Simulation summary

At the GGA-PBEsol level, MgInAlO₄ [R3m] shows an elastic Debye temperature of 553.9 K. At the r²SCAN level, LaPtAu2 [I4/mmm] shows a density of 14.55 g/cm³, a mean distance to the nearest neighbour of 2.996 Å, a lattice constant a of 4.237 Å, a lattice constant c of 9.252 Å and a mean distance from the Pt site to its 12 nearest neighbours of 3.090 Å. At the RPA@r²SCAN level, HfSH₂ [Pmn2₁] shows an energy of formation of -0.9 eV per atom. According to r²SCAN, TiNi₃ [Fmmm] has a density of states within about 0.4 eV of the Fermi level of 0.894 states/eV per atom. According to SevenNet-l3i5 (machine-learned potential), CsCl-type PdIn (uniaxially strained by +0.8% along [110]) has a lowest optical phonon at the zone centre (negative if imaginary) of 123.0 cm⁻¹. At the vdW-DF level, Sr2BiSbO6 [R-3] shows a mean electron mass of 0.49 electron masses. At the LAK level, Ta₂W₃Ti₄ [P-3m1] (remark: doubtful) shows a density of states within about 0.2 eV of the Fermi level of 1.485 states/eV per atom. According to HSE, B₃P₂Sb [P-4m2] has an energy of formation of -0.1 eV per atom. According to GGA-PBEsol, Cu₂CdGeS₄ (copper cadmium germanium sulfide) [I-4] (lattice fixed to that of Cu₂ZnGeS₄) has a lowest optical phonon at the zone centre (negative if imaginary) of 56.71 cm⁻¹. Experiment gives PbO2 (P42/mnm) a highest zone-centre phonon of 653 cm⁻¹ (Raman). According to GGA-PBEsol, alpha-plumbic oxide (remark: without LO-TO splitting) has a top optical phonon of 597 cm⁻¹. At the GGA-PBEsol level, Rb₂LaBiS₄ [P2/m] shows a bulk modulus of 41 GPa. According to PBEsol+DMFT, V3Cu5 [Amm2] has a largest lasting moment of a d shell in the paramagnet of 1.782 μB and a largest instantaneous moment of a d shell of 2.513 μB. At the SCAN0 level, wurtzite beryllium monosulfide [P6₃mc] (+0.75% (11-20) biaxial strain) shows a volume of 14 Å³ per atom. According to PET-MAD-S 1.6 (machine-learned potential), HfZn₃Ga₃ [R-3m] has an elastic constant C44 of 36.85 GPa, a Poisson's ratio (Hill average) of 0.264, a longitudinal speed of sound in a polycrystal of 4.337 km/s, a transverse speed of sound in a polycrystal of 2.457 km/s and an elastic Debye temperature of 311.4 K. According to LMBJ, BeCd₂ZnSe₄ [R3m] has a hole mass (harmonic mean over directions) of 0.499 m_e. At the r²SCAN level, GaBNSb [P3m1] shows a resistivity from phonons at 300 K (in the basal plane) of 34.20 μΩ cm, a resistivity from phonons at 300 K (along c) of 75.05 μΩ cm, an electron-phonon coupling constant λ of 0.314 and an electrons' mean free path at 300 K of 11.61 nm. According to HSE, MgZn3Se4 [Amm2] has a calculated band gap of 2.7 eV. According to GGA-PBEsol, Zn₇S₂Te₅ [R3m] has a bulk modulus of 55 GPa. Measurements on HfSi (Pnma) find a volume of 16.97 Å³/atom (diffraction). According to GGA-PBEsol, HfSi (hafnium monosilicide) [Fm-3m] has a volume of 19 Å³ per atom. At the HSE level, BaGa₃Al₄ [P4/mmm] shows a volume of 21 Å³ per atom. At the r²SCAN level, BaSr₂NiO₄ [C2/c] shows a largest spin moment on one atom of 1.371 μB. According to SevenNet-l3i5 (machine-learned potential), CsNa2ScP2O8 [P-3m1] (remark: without LO-TO splitting) has a top optical phonon of 1116 cm⁻¹. According to HSE, MgCd₂HgTe₄ [Pm] (at a pressure of 4 GPa) (remark: without LO-TO splitting) has a top optical phonon of 282 cm⁻¹. According to r²SCAN, La₂Cr₂O₃Se₂ [I4/mmm] (lattice fixed to that of La₂Cr₂O₃S₂) has a lowest optical phonon at the zone centre (negative if imaginary) of 73.49 cm⁻¹.